As measured, unstrained O2Ti (Pnma) has a volume of 11.43 Å³/atom (diffraction). At the GFN1-xTB (tight binding) level, ramsdellite O2Ti (uniaxial strain ε = -1.2% along [001]) shows a volume of 9.8 Å³ per atom.
In the lab, OSr (Fm-3m) shows a Debye temperature of 438.5 K (rock salt, 296 K, from elastic constants, Hill average of single-crystal elastic constants, ultrasonic pulse). At the DFT-PBEsol level, NaCl-type OSr shows an elastic Debye temperature of 439.7 K.
According to SevenNet-0 (machine-learned potential), tetragonal Cu2Se4ZnZr (No. 121) has a bulk modulus of 55 GPa.
According to rev-vdW-DF2, monoclinic Nb2Se10Sn3 (No. 12) has a formation energy of -0.51 eV per atom.
In the lab, unstrained Fe0.25Pt0.75 (alloy, Fm-3m) shows a saturation moment per atom of 0.94 μB (4.2 K, magnetization). According to HSE12s, tetragonal FePt3 (No. 139) (-0.75% (001) biaxial strain) has a magnetic moment of 1.25 μB per atom.
At the DFT (r2SCAN) level, orthorhombic AgCuSb2Se4 (No. 31) shows a hole mass (harmonic mean over directions) of 0.771 m_e.
According to DFT (LDA), a sheet of BiOI (+0.75% biaxial strain in its plane) has an electron effective mass of 0.17 electron masses.
As measured, PbO (Pbcm) has a band gap of 2.8 eV (massicot (β), approximate value). According to DD-RSH-CAM, β-PbO (Pbcm) has a theoretical band gap of 3.23 eV.
At the SOGGA level, tetragonal SiTa2 (No. 139) shows an elastic Debye temperature of 362.7 K.
At the PBEsol+SOC level, tetragonal F5GdSr (No. 123) shows a magnetic moment of 0.99 μB per atom.
According to DFT (LDA), Ca3Au2AgTl3 (P-62m) (+3% biaxial strain in the (0001) plane) has a theoretical band gap of 0.00 eV.
At the DFT (r2SCAN) level, tetragonal CrNb3 (No. 123) shows a formation energy of 0.13 eV per atom.
According to DFT-PBEsol, tetragonal Al5LaSr4 (No. 123) (remark: without LO-TO splitting) has a highest zone-center phonon of 194 cm⁻¹.
According to LC-ωPBE, hexagonal AuRhSe2 (No. 194) has a volume of 21.2 Å³ per atom.
According to DFT-PBEsol, cubic CdCu4Sc (No. 216) has a volume of 14.0 Å³ per atom.
At the DFT (LDA) level, monoclinic Ca2GaIrO6 (No. 12) shows a magnetic moment of 0.00 μB per atom.
When unstrained MoNi3 (Pmmn) is measured, the volume is 11.90 Å³/atom (diffraction). According to DFT-PBEsol, gamma-MoNi3 (+0.8% (001) biaxial strain) has a volume of 11.5 Å³ per atom.
At the WC level, orthorhombic PTa (No. 63) shows a reflectance at 589 nm of 52.54 %, a refractive index at 589 nm of 3.485, an extinction coefficient at 589 nm of 3.042, a refractive index at 193 nm of 2.228 and an extinction coefficient at 193 nm of 2.518.
At the DFT (r2SCAN) level, orthorhombic Se5V2 (No. 59) (remark: doubtful: it includes the strain energy of another functional's geometry) shows a formation energy of -0.45 eV per atom.
At the hybrid DFT (HSE06) level, monoclinic Al4BaCaO8 (No. 6) (-0.75% (100) biaxial strain) shows an onset of strong absorption (10 per μm) of 7.001 eV, a reflectance at 589 nm of 7.283 %, a refractive index at 589 nm of 1.739, an extinction coefficient at 589 nm of 0.000, a refractive index at 193 nm of 2.009 and an extinction coefficient at 193 nm of 0.035.
At the MACE-MPA-0 (machine-learned potential) level, orthorhombic Co2InNi2U (No. 44) shows a bulk modulus of 149 GPa.
At the rev-vdW-DF2 level, monoclinic Hf2Te6V (No. 12) shows a magnetic moment of 0.17 μB per atom.
In experiments on unstrained O4SiZn2 (willemite, R-3), the static permittivity is 6.5 (ceramic, microwave frequency, up to 97% dense). According to DFT-PBEsol, tetragonal O4SiZn2 (No. 122) (uniaxial strain ε = -2% along [001]) has a static dielectric constant of 9.4.
At the r2SCAN+D3(BJ) level, orthorhombic BBrH5N (No. 36) (remark: doubtful) shows an electron effective mass of 1.07 electron masses.
At the DFT (LDA) level, orthorhombic O6PbPdPt2 (No. 65) shows a formation energy of -0.99 eV per atom.
At the SevenNet-0 (machine-learned potential) level, monoclinic AlNb8 (No. 12) shows a volume of 18.0 Å³ per atom.
At the DFT-PBEsol level, tetragonal Fe2MoRu (No. 123) (remark: not the ground state) shows a volume of 12.2 Å³ per atom.
At the WC level, trigonal Ba2PbS3 (No. 164) shows a lowest optical phonon at the zone centre (negative if imaginary) of 46.57 cm⁻¹.
According to HSE06+D3(BJ), tetragonal SSeSi (No. 115) (in the unit cell of GeSeS) has a theoretical smallest direct gap of 1.610 eV.
Measurements on O5Ta2 (phase not stated) find a band gap of 3.9 eV. According to DFT-PBEsol, orthorhombic O5Ta2 (No. 65) (relaxed from Cmmm) has a theoretical band gap of 2.10 eV.
According to r2SCAN+rVV10, monoclinic Cl2O2Pb2Zn (No. 12) (-1.5% (001) biaxial strain) has a longest distance from Cl to its first shell of neighbours of 2.691 Å and a strain normal to the (001) plane of 1.631 %.
According to PET-MAD-S 1.6 (machine-learned potential), orthorhombic N3Nb4 (No. 65) has a lowest optical phonon at the zone centre (negative if imaginary) of 137.9 cm⁻¹.